First-principles data

| Crystal | Space group | experiment | Method | Result |
|---|---|---|---|---|
| Ba₂Ta₂O₇ | Cmcm | - | DFT-HSE06 | calculated minimum direct energy gap 4.39 eV; calculated electronic band gap Eg with SOC included 4.31 eV |
| Rb₂SiS₃ | C2/m | - | DFT-HSE06 | calculated minimum direct energy gap 4.00 eV; calculated electronic band gap Eg with SOC included 3.92 eV |
| Tl₄Au₆Se₅ | P31m | - | r2SCANh | calculated minimum direct energy gap 1.84 eV; calculated electronic band gap Eg with SOC included 1.58 eV; ρ 9.01 g/cm3; E_compound − E_competing phases 49 meV per atom |
| Fe₃Al₂Si₃ | P-1 | band gap = 0.18 eV (polycrystal, Arrhenius plot of resistivity) | r2SCANh | calculated minimum direct energy gap 1.06 eV; ρ 5.39 g/cm3; E_compound − E_competing phases 16 meV per atom |
| CaGd₄O₇ | P-1 | - | DFT-HSE06 | calculated minimum direct energy gap 5.33 eV |
| LiBa₄CaSi₈B₄O₂₈ | Cm | - | PBE0 | calculated minimum direct energy gap 2.59 eV; ρ 3.54 g/cm3; E_compound − E_competing phases 43 meV per atom |
| Hg4BeSe5 | I-4 | - | DFT-HSE06 | calculated minimum direct energy gap 0.58 eV; calculated electronic band gap Eg with SOC included 0.45 eV |
| BaTe₂O₆ | Cmcm | - | DFT-HSE06 | calculated minimum direct energy gap 3.97 eV; calculated electronic band gap Eg with SOC included 3.33 eV |
| AlI₃Cl₆ | C2/c | - | DFT-HSE06 | calculated minimum direct energy gap 2.56 eV; calculated electronic band gap Eg with SOC included 2.48 eV |
| spinel Ni₂GeO₄ | - | - | DFT-HSE06 | calculated minimum direct energy gap 3.94 eV; ρ 6.06 g/cm3; E_compound − E_competing phases -50 meV per atom |
| Ba2BiIrO6 | R-3 | - | DFT-HSE06 | calculated minimum direct energy gap 1.31 eV |
| Mg2HgZnS4 | I-42m | - | DFT-HSE06 | calculated minimum direct energy gap 2.79 eV |
| AgIn5Se8 | P-42m | band gap = 1.1 eV (polycrystal, UV-vis absorption edge) | DFT-HSE06 | calculated minimum direct energy gap 1.25 eV; calculated electronic band gap Eg with SOC included 1.17 eV |
| LiBiGe₃Te₅ | Cm | - | DFT-HSE06 | calculated minimum direct energy gap 1.07 eV; calculated electronic band gap Eg with SOC included 0.43 eV |
| CdAsO₂Cl | P2₁/m | - | DFT-HSE06 | calculated minimum direct energy gap 4.02 eV |
| Ba₂MnTiO₆ | R-3m | - | DFT-HSE06 | calculated minimum direct energy gap 3.11 eV |